Simulation summary

Formula, Space group, System, Functional, Remark, Result, experiment
MoZn2Al, P4/mmm, +4.5% shear strain between [100] and [001], PET-OMAD-S (machine-learned potential), -, strain energy 9.252 meV per atom; tangential stress 4.656 GPa, -
LaYSbC2, "I4mm, #107", -, HSE06, -, calculated E_gap 0.00 eV, -
Ga2NP, "R3m, #160", uniaxial [1-100] strain of -2%, WC, -, N(E) within ~0.2 eV of E_F 0.074 states/eV per atom, -
CdTiO3, Pnma, -, HSE06, -, highest Γ-point phonon frequency of the simulation cell 800.6 cm-1, -
Ru2CoAl4, R-3m, -, r2SCAN, without LO-TO splitting, highest phonon wavenumber at q = 0 (without LO–TO splitting) 351 cm-1, -
B4PAsSb2, "R3m, #160", -, r2SCAN, without LO-TO splitting, highest phonon wavenumber at q = 0 (without LO–TO splitting) 759 cm-1, -
WTi, Fd-3m, -, LDA, -, mean atomic volume 15.3 A^3/atom, -
Cs4SiGeS6, "Cm, #8", at a pressure of 8 GPa, r2SCAN, without LO-TO splitting, highest phonon wavenumber at q = 0 (without LO–TO splitting) 620 cm-1, -
Si7Ge5P16, "P1, #1", -, DD-r2SCANH, -, calculated E_gap 1.18 eV, -
RbCl2F, P4/mmm, -, HSE06, -, mean atomic volume 27.9 A^3/atom, -
L10 CoPt, -, -, r2SCAN, -, mean atomic volume 13.3 A^3/atom, volume = 13.34 Å³/atom (diffraction)
AgNb2B6, P6/mmm, on the lattice of MgNb2B6, PBEsol+DMFT, -, calculated E_gap 0.00 eV, -
Ga3AlP3Sb, Cm, -, DD-r2SCANH, -, calculated E_g (direct) 1.553 eV, -
YTeCl, "P4/nmm, #129", -, HSEsol, -, calculated E_g (direct) 1.182 eV, -
PS, "C2/c, #15", at a pressure of 1 GPa, r2SCAN+D3(BJ), -, mean atomic volume 21.7 A^3/atom, PS (C2/c) at ambient pressure: volume = 23.57 Å³/atom (diffraction)
Zr3Pd4Bi2As2, "I-42m, #121", -, LDA, -, E_form -0.58 eV per atom, -
InAl2NP2, "Imm2, #44", -, PET-MAD-S 1.6 (machine-learned potential), -, compression modulus 97 GPa, -
HfNb2Ni6Ga3, "Immm, #71", -, BEEF-vdW, -, mean atomic volume 13.7 A^3/atom, -
Ge2BiSbS5, "Cm, #8", same cell size and shape as Ge2BiSbSe5, r2SCAN, -, avg. NN distance r_NN 2.421 Å; average distance from the S site to its first coordination shell 2.900 Å, -
Ag2Al2Se3Te, "C2, #5", "-3% biaxial strain in (001), no Poisson relaxation", r2SCAN, -, "strain energy 18.02 meV per atom; average in-plane normal stress (+ tensile, − compressive) -3.855 GPa", -
Mo2SbP, "Pmn2_1, #31", -, LDA, doubtful: it includes the strain energy of another functional's geometry, E_form -0.21 eV per atom, -
Mn2FeGa, "P4/mmm, #123", -, AM05, -, E_form -0.05 eV per atom, -
CuHg2GaSe4, I-4, +2.25% shear strain between [110] and [001], SevenNet-0 (machine-learned potential), without LO-TO splitting, highest phonon wavenumber at q = 0 (without LO–TO splitting) 216 cm-1, -
CuZn2GaTe4, "I-42m, #121", -, PET-OMat-S (machine-learned potential), -, average lattice thermal conductivity at room temperature 8.647 W m⁻¹ K⁻¹; basal-plane (⊥ c) lattice thermal conductivity at room temperature 8.685 W m⁻¹ K⁻¹; lattice thermal conductivity in the c direction at room temperature 8.572 W m⁻¹ K⁻¹; average lattice thermal conductivity of the isotopically pure crystal at room temperature 8.843 W m⁻¹ K⁻¹, -